Calculated properties

AlAsIn2P2 (P3m1, no. 156), (11-20) surface, 6.2 Å thick film / rev-vdW-DF2 (remark: doubtful: it includes the strain energy of another functional's geometry) / surface energy: 0.8 J/m2
ordered Sn0.5Ge0.5Sb2Te4 (C2/m, no. 12), freestanding sheet, 2-layer stack / HSEsol / electron affinity: 4.3 eV
body-centered cubic Ta, (001) surface, 11.5 Å thick film / AM05 (remark: doubtful: it includes the strain energy of another functional's geometry) / surface energy: 2.8 J/m2 [measured: Ta (bcc, Im-3m): mean surface energy 2.8 J/m²]
CdI2 (R3m, no. 160), freestanding sheet, number of layers: 1 / HSE06+D3(BJ) / calculated smallest direct gap: 3.674 eV [measured: CdI2 (P63mc): smallest direct gap 3.8 eV (at an unstated temperature, by optical reflectivity, on a single crystal)]
ordered MoTe0.5S1.5, freestanding sheet / RPBE (remark: doubtful: it includes the strain energy of another functional's geometry) / formation energy: -0.7 eV/atom
CrN4Ti3 (C2/m, no. 12), (010) surface, 4.4 Å thick film / DFT (PBEsol) / magnetic moment: 0.2 μB/atom
Al2CO (Ima2, no. 46), arsenic on the oxygen site (site 2 of 2), substitution level 1/8 / HSEsol (remark: doubtful) / net spin moment of the cell: 0.002 μB / largest spin moment on one atom: 0.000 μB
α′-Ga2S3 (Cc, no. 9), (010) surface, 9.8 Å thick film / HSE06@PBE / calculated band gap: 2.8 eV [measured: bulk Ga2S3 (Cc): band gap 3.2 eV]
ordered Ga0.5Al0.5Ni (Fm-3m, no. 225), neutral gallium monovacancy, pure-element reservoirs, 32-atom supercell / PET-OMat-S (machine-learned potential) / formation energy: 1.8 eV
K4SnTe4 (P-43m, no. 215), neutral tin monovacancy, 36-atom host supercell / DFT (PBE) / net spin moment of the cell: 4 μB / largest spin moment on one atom: 0.329 μB
NaCl-type BiY, (110) surface, 6.6 Å thick film / WC (remark: doubtful: it includes the strain energy of another functional's geometry) / surface energy: 1.1 J/m2
GeSiSn (P3m1, no. 156), antimony on the tin site (next to 4 Si), substitution level 1/8 / DFT-LDA / density of states within about 0.4 eV of the Fermi level: 0.203 states/eV per atom
C40 CrSi2, (0001) surface, 8.5 Å thick film / MACE-MPA-0 (machine-learned potential) / surface energy: 1.6 J/m2
GaPO4 (I-4) / DFT (PBEsol) / formation energy: -2.2 eV/atom [measured: GaPO4 (trigonal, P3121): formation enthalpy -1413 kJ/mol]
FeCoNi (I4mm), (100) surface, 4.9 Å film / BLYP / magnetic moment: 1.7 μB/atom
HgPb4Pt (I422, no. 97), (100) surface, 11.3 Å thick film / revPBE (remark: doubtful: it includes the strain energy of another functional's geometry) / surface energy: 0.3 J/m2
Pt3TeSSe4 (Cm), neutral S-on-Se antisite (site 2 of 4), 27-atom cell / DFT (PBEsol) (remark: doubtful) / density of states within about 0.4 eV of the Fermi level: 0.270 states/eV per atom
ordered AlSe0.5S0.5, neutral aluminum monovacancy (next to 1 Al and 3 Se) in a sheet, pure-element reservoirs, 36-atom supercell / PBE+D3 (remark: doubtful: it includes the strain energy of another functional's geometry) / formation energy: 2.6 eV
SSeW (P-3m1, no. 164), freestanding sheet, number of layers: 1 / HSEsol (remark: doubtful) / electron affinity: 3.9 eV
Cu3Fe (P4/mmm, no. 123), (110) surface, 5.4 Å thick film / DFT (PBE) / work function: 4.5 eV
C16 FeZr2, neutral zirconium interstitial, 24-atom host supercell / DFT-LDA / density of states within about 0.4 eV of the Fermi level: 1.080 states/eV per atom
B19 Mg0.5Cd0.5, (110) surface, 6.9 Å thick film / DFT-LDA / calculated band gap: 0.0 eV
STi (P-6m2, no. 187), (11-20) surface, 8.2 Å thick film / DFT (PBE) / density of states within about 0.2 eV of the Fermi level: 0.904 states/eV per atom
S2Se2SnZr, freestanding sheet / WC (remark: doubtful) / work function: 5.9 eV